Simulation summary

Compound & Space group & Case & Theory & Remark & Highest phonon wavenumber at q = 0 (without LO–TO splitting) [cm-1] & experiment \\
\hline
thallium bismuth sulfide & R-3m, #166 & pressure: 2 GPa & r2SCAN & without LO-TO splitting & 251 & - \\
HfNbN$_{2}$ & P6$_{3}$/mmc, #194 & - & PBEsol & without LO-TO splitting & 579 & - \\
BaMgOPo & P63mc & +2% biaxial strain in the (0001) plane & r2SCAN & without LO-TO splitting & 631 & - \\
germanium disulfide & P6$_{3}$mc, #186 & - & rVV10 & without LO-TO splitting & 377 & - \\
BaCrF6 & R-3m & at 4 GPa & CHGNet 0.3.0 (machine-learned potential) & without LO-TO splitting & 574 & - \\
Sr$_{2}$Ca$_{2}$Zn$_{2}$P$_{2}$BiSb & Cm, #8 & - & HSE06 & without LO-TO splitting & 272 & - \\
La$_{3}$CAs & Pm-3m, #221 & - & LDA & without LO-TO splitting & 306 & - \\
tritin tetroxide & P2$_{1}$/c, #14 & - & r2SCAN+rVV10 & without LO-TO splitting & 722 & Sn3O4 (monoclinic, P21/c): highest zone-centre phonon = 700 cm⁻¹ (film, 295 K, Raman) \\
Ga$_{6}$N$_{2}$P$_{3}$As & P3m1, #156 & - & r2SCAN & without LO-TO splitting & 625 & - \\
Cd$_{3}$BiClI$_{2}$ & Pm, #6 & - & MACE-MPA-0 (machine-learned potential) & doubtful: it relaxed to a cell whose proportions differ from the given one's by over 8%; without LO-TO splitting & 151 & - \\
KInCl$_{4}$ & I-4, #82 & - & LDA & without LO-TO splitting & 332 & - \\
Tl3BO3 & P63/m & - & r2SCAN & without LO-TO splitting & 1211 & - \\
NaAu & Fm-3m & - & LDA & without LO-TO splitting & 171 & - \\
copper aluminum disulfide & P6$_{3}$/mmc, #194 & - & PBEsol+D3(BJ) & without LO-TO splitting & 517 & CuAlS2 (I-42d): highest zone-centre phonon = 446 cm⁻¹ (single crystal, 300 K, Raman scattering) \\
BeZnGe$_{2}$N$_{4}$ & I-4, #82 & pressure: 3 GPa & r2SCAN & without LO-TO splitting & 777 & - \\
Y3ScIr4 & P4/mmm & - & PBEsol & without LO-TO splitting & 297 & - \\
InGaAl4N3P3 & Cm & +3% uniaxial strain along [100] & PBEsol & without LO-TO splitting & 682 & - \\
Ta$_{2}$CO & P4/mmm, #123 & in the Zr$_{2}$CO lattice & PBEsol & without LO-TO splitting & 421 & - \\
Ba$_{2}$RuRhGe$_{2}$ & P-4m2, #115 & +1% uniaxial deformation along [100] & r2SCAN & without LO-TO splitting & 262 & - \\
TaTi$_{3}$Sb$_{2}$P$_{2}$ & P3m1, #156 & in the ZrTi$_{3}$Sb$_{2}$P$_{2}$ lattice & PBEsol & without LO-TO splitting & 413 & - \\
AlPt$_{2}$Si$_{2}$ & C2/m, #12 & - & MACE-MPA-0 (machine-learned potential) & without LO-TO splitting & 414 & - \\
Zr$_{2}$InN & P6$_{3}$/mmc, #194 & +2% isotropic strain within the (11-20) plane & PBEsol & without LO-TO splitting & 530 & - \\
V$_{2}$Co$_{3}$Ni & Cmmm, #65 & pressure: 5 GPa & HSE06 & without LO-TO splitting & 337 & - \\
CsCl-type iron monosilicide & - & pressure: 9 GPa & r2SCAN & without LO-TO splitting & 368 & FeSi (cubic B20, P213) at ambient pressure: highest zone-centre phonon = 454 cm⁻¹ (single crystal, 4 K, far-infrared reflectivity) \\